Calculated properties

GGA-PBEsol run on K2NaLiTe2 [P-4m2] finished: volumetric mass density = 3.154 g cm⁻³, average nearest-neighbor distance = 3.168 Å, unit-cell edge length a = 4.900 Å, c = 7.967 Å, average nearest-neighbor distance at the 9-coordinate K site = 3.626 Å
rVV10 run on Ga2In2Te5Se [Cm, monoclinic] finished: incompressibility = 30 GPa
r2SCAN+rVV10 run on Sr2OsRuFe2Si4 [C222, orthorhombic] (remark: not the ground state) finished: total magnetic moment per atom = 0.43 Bohr magnetons per atom
r²SCAN run on TaCo2B2 [I4/mmm, tetragonal] (remark: without LO-TO splitting) finished: maximum zone-center phonon frequency (no LO-TO splitting) = 666 cm⁻¹
optB88-vdW run on CsBi2F7 [Cmmm, orthorhombic], +0.75% uniaxial strain along [001] finished: atomic volume = 20.3 Å³ per atom
r²SCAN run on A-type Y2O3 [P-3m1], +1.5% uniaxial strain along [1-100] finished: atomic volume = 13.6 Å³ per atom [experiment: unstrained Y2O3 (Ia-3): volume = 14.81 Å³/atom (diffraction)]
DFT-LDA run on Sr2GaAl7 [P-4m2, tetragonal] finished: density of states within about 0.2 eV of the Fermi energy = 0.234 states/eV per atom
SevenNet-0 (machine-learned potential) run on gamma′-Co4N, +3% biaxial strain in the (111) plane finished: atomic volume = 10.6 Å³ per atom